DFT results

calcium-ferrite-type CaGa2O4, oxygen vacancy (VO) by r2SCAN, against HSE06's band edges -> oxygen vacancy donor level below the conduction band minimum 1.56 eV, ionisation energy of the defect's deepest level with respect to the closer band edge 1.56 eV
rhombohedral CoGaAs (space group #166) by DFT-PBEsol -> calculated band-gap energy 0.00 eV
Y4C7 (space group P21/c) by DFT (r2SCAN) -> shear modulus 68 GPa, E 172 GPa
BGO (bismuth germanate) by a learned potential, on slabs that it relaxed and DFT didn't -> ⟨γ⟩_Wulff (MLIP-relaxed slabs, not DFT-relaxed) 0.88 J m-2, fractional contribution of the dominant facet family to the Wulff surface area, using MLFF-relaxed rather than DFT-relaxed slabs 97 %, Wulff shape flatness (MLIP-relaxed slabs, no DFT relaxation) 1, elongation of the Wulff polyhedron based on surface slabs relaxed by a machine-learned force field instead of DFT 1, equilibrium morphology sphericity (slabs optimised by ML potential, not by DFT) 0.91
LiSrCu7Mn3Ge4Se16 (space group P1) by DFT (r2SCAN) (remark: the magnetic order is undecided) -> magnetization M 0.00 μB per atom
(001) tetragonal TaGaAs surface (space group #129) by DFT-PBEsol -> specific surface energy 1.00 J m-2
(01-15) rhombohedral MnRh2GaAl3 surface (space group #160) by DFT (r2SCAN) -> r2SCAN E_ads(H2, molecular) -0.45 eV
tetragonal vanadium pentoxide (space group #84) by r2SCAN+D4 -> formation energy -2.45 eV per atom; vs experiment: V2O5 (Pmmn): formation enthalpy = -1600 kJ/mol, or -2.3 eV/atom (298 K)
K2PaCl6 (space group P21/c) by r2SCAN+rVV10 -> density 3.15 g/cm^3, formation energy with respect to competing phases -49 meV per atom, cohesion energy 4.18 eV per atom
(102) tetragonal Ba2Ag2O5 surface (space group #84) by DFT (r2SCAN) -> vacuum work function 3.56 eV
(001) monoclinic Ta20C19 surface (space group #12) by DFT (r2SCAN) -> vacuum work function 3.43 eV
trigonal Hf2GeTeS4 (space group #156) by hybrid DFT (HSE06) -> calculated Eg^dir 0.90 eV, density 5.02 g/cm^3
rhombohedral KTlSn2O3 (space group #146) by DFT (r2SCAN) -> magnetization M 0.00 μB per atom
rhombohedral Pt3Ag (space group #166) by DFT (r2SCAN) -> shear modulus 59 GPa, E 161 GPa
(211) orthorhombic CsTaTeO6 surface (space group #74) by DFT (r2SCAN) (remark: may be polar) -> specific surface energy 1.18 J m-2
NiAs-type CrSb (space group P63/mmc) by r2SCAN+rVV10 -> formation energy -0.15 eV per atom; vs experiment: formation enthalpy = -5.999 kJ/mol (powder, 298 K, high-temperature direct synthesis calorimetry)
In2S (space group P63/mmc), (10-13) surface by DFT (r2SCAN) (remark: perhaps lowered by a distortion) -> specific surface energy 0.16 J m-2
monoclinic Tl2Si2O7 (space group #12) by hybrid DFT (HSE06) -> calculated Eg^dir 3.26 eV, calculated Eg^SOC 2.65 eV
rhombohedral Cs3Bi2Ta3O12 (space group #166) by r2SCAN+rVV10 -> density 6.41 g/cm^3, formation energy with respect to competing phases 64 meV per atom, cohesion energy 5.78 eV per atom
aphthitalite (tripotassium sodium disulfate) by DFT (r2SCAN) -> formation energy -2.03 eV per atom
cubic Ba2NiNbO6 (space group #225) by r2SCAN+U (remark: the magnetic order is undecided) -> magnetization M 0.10 μB per atom
monoclinic Zr2TiC3 (space group #12), isolated Cu solute atom by DFT (r2SCAN) -> Cu solution enthalpy 1.78 eV, solution energy of Cu referenced to its chemical potential at saturation 1.78 eV, Cu solute misfit volume ΔV 9.9 Å3, heat of solution at saturation minus that from the element 0.00 eV
(100) tetragonal tantalum surface (space group #136) by DFT (r2SCAN) -> specific surface energy 2.85 J m-2; vs experiment: Ta (Im-3m): mean surface energy = 2.5 J/m² (solid-vapor, at the melting point)
tetragonal HfZr2As3 (space group #139) by DFT (r2SCAN) -> density 8.05 g/cm^3, formation energy with respect to competing phases 70 meV per atom, cohesion energy 5.60 eV per atom, DOS(EF) 0.41 per eV per atom